Compound, Symmetry, Case, Functional, Remark, Result, experiment
AgRh2La2, "P2/m, #10", -, HSE06 hybrid DFT, -, calculated band gap 0.00 eV, -
Cu3Fe, "P4/mmm, #123", -, TM, -, net magnetic moment 0.00 μB per atom, -
AgCuBa2O3, "Cm, #8", -, AK13, -, mean electron effective mass 0.99 electron masses, -
Ge3N2, R-3m, -, r2SCAN meta-GGA, -, calculated band gap 0.00 eV, -
Zn2Zr6P, "P-62m, #189", -, AM05, -, volume 19.2 Å³ per atom, -
Cu4PtCoMg2, "I4/mmm, #139", -, r2SCAN meta-GGA, not the ground state, lowest optical phonon at the zone centre (negative if imaginary) 80.70 cm⁻¹, -
NbCaO3, "I4/mcm, #140", -, HISS, -, volume 12.2 Å³ per atom, -
RuGe2, Pnnm, -, HSE06 hybrid DFT, -, volume 16.4 Å³ per atom, -
FeCoB2, Imm2, on the lattice of FeRuB2, HSE06 hybrid DFT, doubtful, lowest optical phonon at the zone centre (negative if imaginary) 200.4 cm⁻¹, -
NiAg3, Pm-3m, -, DFT (PBEsol), -, volume 15.1 Å³ per atom, -
ZrHfCSe, "P63mc, #186", -, rev-vdW-DF2, doubtful: it includes the strain energy of another functional's geometry, formation energy -1.31 eV per atom, -
In6TiHfSc4, "I4/mmm, #139", -, LDA (VWN), -, net magnetic moment 0.00 μB per atom, -
In2B2PSb3, "R3m, #160", -, HSE06 hybrid DFT, -, volume 23.6 Å³ per atom, -
Ag3Ni2, "R-3m, #166", -, r2SCAN meta-GGA, -, density of states within about 0.2 eV of the Fermi level 0.773 states/eV per atom; spin polarisation near the Fermi level -62.95 %, -
AlGa2AsSb2, "I-4m2, #119", uniaxially strained by -2% along [110], DFT (PBEsol), -, "density of states within about 0.2 eV of the Fermi level 0.364 states/eV per atom; energy relative to the unstrained cell 3.044 meV/atom; uniaxial stress, positive in tension -2.180 GPa", -
CdAuI3, "C2/m, #12", -, vdW-DF2, -, formation energy -0.60 eV per atom, -
CaGa2S4 (calcium thiogallate), "Cccm, #66", -, vdW-DF-cx, -, calculated band gap 2.61 eV, "CaGa2S4 (orthorhombic, Fddd): band gap = 4.2 eV"
VGeSb, I4mm, on the lattice of VGeAs, r2SCAN meta-GGA, -, lowest optical phonon at the zone centre (negative if imaginary) 201.5 cm⁻¹, -
ScRbSe2, "P-3m1, #164", -, DD-RSH-CAM, -, calculated smallest direct gap 3.121 eV, -
Nb3TaCN, "Imm2, #44", -, DFT (PBEsol), doubtful, resistivity at 300 K 100.7 μΩ cm, -
Zr3ScN, "Pm-3m, #221", -, OFR2, -, formation energy -0.81 eV per atom, -
Cd3Mg2S4Te, R3m, -, PET-OMat-S+D3(BJ) (machine-learned potential), -, lowest optical phonon at the zone centre (negative if imaginary) 24.30 cm⁻¹, -
SnPdSeS2, "C2/m, #12", -, r²SCAN+rVV10, -, lowest optical phonon at the zone centre (negative if imaginary) 29.58 cm⁻¹, -
Zn2Hg2TeS3, "Cm, #8", -, HSE06 hybrid DFT, -, volume 24.9 Å³ per atom, -
Ga2Cu2Ge, "P-3m1, #164", -, DFT-LDA, -, formation energy 0.04 eV per atom, -
Sn2CdPbSe4, "C2/m, #12", -, r2SCAN meta-GGA, -, density 6.715 g/cm³; mean distance to the nearest neighbour 2.879 Å; lattice constant a 13.95 Å; lattice constant b 4.248 Å; lattice constant c 7.412 Å; β of the conventional cell 100.5 °, -
ZnCdGeSe4, "I-4, #82", -, PET-MAD-S 1.6+D3(BJ) (machine-learned potential), -, volume 25.1 Å³ per atom, -
AlAgGeO4, "I-4, #82", -, TASK, -, mean electron effective mass 0.46 electron masses, -
Nb2TaN, "Cmmm, #65", with the lattice vectors of TaCr2N, HSE06 hybrid DFT, without LO-TO splitting, highest zone-center phonon frequency 854 cm⁻¹, -
C54 titanium digermanide, "Fddd, #70", "(001) biaxial strain, ε = -1%", r2SCAN meta-GGA, -, volume 15.6 Å³ per atom, unstrained TiGe2 (Fddd): volume = 15.97 Å³/atom (diffraction)
MgZnSe2, I-42d, -, DFT (PBEsol), -, bulk modulus 55 GPa, -
Na2SiSeO6, "R3, #146", "(11-20) biaxial strain, ε = +2.25%", HSE06 hybrid DFT, -, volume 10.9 Å³ per atom, -